Simulation summary

According to PET-MAD-S 1.6 (machine-learned potential), a neutral vacant N site (Vac_N) (site 3 of 4) in TiNb7N8 [Pmm2] (32-site supercell, all Δμ = 0 relative to the elemental phases) has a formation energy of 2.2 eV.

At the PBEsol level, Pb substituting for Li (site 1 of 2) in Li2TaNbO6 [R3] (1 in 8) shows a substitution energy of 4.3 eV.

According to HSE06, the (110) face of AlSb (aluminum antimonide) [F-43m] (6.5 Å slab) has an electron affinity of 4.9 eV. In the lab, it shows an electron affinity of 3.6 eV ((110) face, photoelectric threshold minus the band gap).

At the SevenNet-l3i5 (machine-learned potential) level, a neutral vacant O site (Vac_O) (next to 1 Nb) in K2TaNbO6 [P4mm] (30-site supercell, all Δμ = 0 relative to the elemental phases) shows a formation energy of 5.2 eV.